Simulation summary

* ZrHf2C3 (P-3m1): r2SCAN+rVV10 (remark: doubtful: it includes the strain energy of another functional's geometry) ΔEf -1.2 eV/atom
* Al3PAs2 (P3m1), +1% biaxial strain in the (10-10) plane: r²SCAN electron effective mass 0.33 m0
* AlB2-type magnesium diboride (No. 191): LDA mean atomic volume 9 A^3/atom; vs measured: volume = 9.68 Å³/atom (diffraction)
* rock-salt TiN (Fm-3m): LDA electronic DOS in a window of about ±0.4 eV centered on the Fermi energy 0.386 states/eV per atom
* khatyrkite (CuAl₂), at 3 GPa: PBEsol lattice parameter a 5.945 Å, unit-cell edge length c 4.790 Å, density 4.611 g/cm³, average nearest-neighbor distance ⟨dNN⟩ 2.490 Å, d_min(Cu–first shell) 2.395 Å, maximum first-shell bond length around copper 2.537 Å; vs measured: CuAl2 (θ (tetragonal), I4/mcm) at ambient pressure: a = 6.07, c = 4.87 Å (precipitate in Al alloy matrix); CuAl2 (θ, I4/mcm) at ambient pressure: density = 4.36 g/cm³
* GaYN2 (P-4m2): PET-OMAD-S (machine-learned potential) shear modulus (VRH average) 30.09 GPa, Young's modulus (Voigt–Reuss–Hill average) 84.06 GPa, C11 240.5 GPa, C12 70.75 GPa, C13 106.5 GPa, C33 177.7 GPa
* rock-salt niobium monocarbide, at 1.5 GPa: MEAM (force field) mean atomic volume 12 A^3/atom; vs measured: NbC (Fm-3m) at ambient pressure: volume = 11.16 Å³/atom (diffraction)
* Ni₂CaP₂ (No. 139), in the CaNi₂Si₂ lattice: PW91 electronic DOS in a window of about ±0.2 eV centered on the Fermi energy 0.482 states/eV per atom
* NbFeSb (F-43m): PET-OMAD-S (machine-learned potential) mean atomic volume 17 A^3/atom
* rock-salt scandium monosulfide (No. 225), (111) in-plane biaxial strain of +3%, no out-of-plane cell relaxation: r²SCAN (remark: without LO-TO splitting) highest Γ-point phonon frequency 281 cm^-1
* KO3Br (R3m): r²SCAN lattice parameter a 5.952 Å, density 3.305 g/cm³, average nearest-neighbor distance ⟨dNN⟩ 1.914 Å; vs measured: a = 6.02, c = 8.16 Å (G0_7 type), density = 3.27 g/cm³ (hexagonal, 298 K)
* antiperovskite Ca3NBi (Pm-3m): PBE mean atomic volume 24 A^3/atom; vs measured: volume = 23.36 Å³/atom (diffraction)
* indium(III) phosphide, uniaxially strained by -2% along [111]: HSE06 theoretical bandgap 1.3 eV; vs measured: unstrained InP (F-43m): band gap = 1.35 eV (300 K)
* NiAs-type NiTe (P63/mmc): PBEsol B0 119 GPa; vs measured: bulk modulus = 103 GPa
* Ru₂GeHf (No. 123): r²SCAN ΔEf -0.6 eV/atom
* PtMo (No. 51): EAM (force field) mean atomic volume 16 A^3/atom
* SnInNb₆ (No. 200): r²SCAN theoretical bandgap 0.0 eV
* Al₅TaTi₂ (No. 123): PBEsol electronic DOS in a window of about ±0.2 eV centered on the Fermi energy 0.501 states/eV per atom, shear modulus (VRH average) 82.64 GPa, Young's modulus (Voigt–Reuss–Hill average) 203.0 GPa, C11 196.8 GPa, C12 112.8 GPa, C13 70.59 GPa
* AlHfCN (No. 156): r2SCAN+D3(BJ)-ATM mean atomic volume 11 A^3/atom
* ZnMg₂O₃ (No. 139), biaxial ε∥ = +2.25%, (001) plane: PBEsol polycrystalline longitudinal sound velocity 7.715 km/s, polycrystalline transverse sound velocity 4.545 km/s, Debye temperature ΘD from the average sound velocity 701.8 K
* LiC (No. 71), biaxial ε∥ = -0.8%, (001) plane: PBEsol polycrystalline longitudinal sound velocity 7.870 km/s, polycrystalline transverse sound velocity 4.642 km/s, Debye temperature ΘD from the average sound velocity 683.8 K
* NbNaN₂ (No. 166): PBE0@PBE theoretical bandgap 2.7 eV
* 3C-silicon carbide, uniaxially strained by +1.2% along [110]: PBEsol (remark: doubtful: the result may have an error that comes from the set-up or the analysis) electron effective mass 0.29 m0; vs measured: unstrained SiC (zincblende, F-43m): electron mass = 0.31 m_e
* dolomite (MgCaC₂O₆), biaxial ε∥ = -2%, (0001) plane: PBEsol mean atomic volume 10 A^3/atom; vs measured: unstrained MgCaC2O6 (R-3): volume = 10.67 Å³/atom (297 K, diffraction)
* K3AgCl4 (Pm-3m): PET-OMAD-S (machine-learned potential) B0 27 GPa
* Ru₆YLaB₄ (No. 191): PET-OMAD-S (machine-learned potential) B0 217 GPa
* Mg8SnGe3 (Pm-3m): PET-OMAD-S (machine-learned potential) B0 47 GPa
* hexagonal close-packed lanthanum, biaxial ε∥ = -1.5%, (10-10) plane: PBE electronic DOS in a window of about ±0.2 eV centered on the Fermi energy 1.883 states/eV per atom
* half-Heusler PdTiGe: WC reciprocal of the direction-averaged inverse hole effective mass 0.834 m0
* silicon-II: r²SCAN electronic DOS in a window of about ±0.2 eV centered on the Fermi energy 0.331 states/eV per atom, ⟨vF⟩ 13.09 10⁵ m/s, E − E(diamond structure) 433.6 meV per atom
* alpha-tin: PBEsol electronic DOS in a window of about ±0.2 eV centered on the Fermi energy 0.068 states/eV per atom, shear modulus (VRH average) 22.11 GPa, Young's modulus (Voigt–Reuss–Hill average) 56.49 GPa, C11 62.87 GPa, C12 31.99 GPa, C44 28.13 GPa; vs measured: C11 = 69 GPa (inelastic neutron scattering), C12 = 29.3 GPa (gray tin), C44 = 36.2 GPa (gray tin); Sn (I41/amd): Young's modulus = 50 GPa (293 K, annealed); Sn (tetragonal, I41/amd): shear modulus = 18.4 GPa
* Ca₃NSb (No. 221), uniaxially strained by +0.8% along [001]: TASK electron effective mass 0.26 m0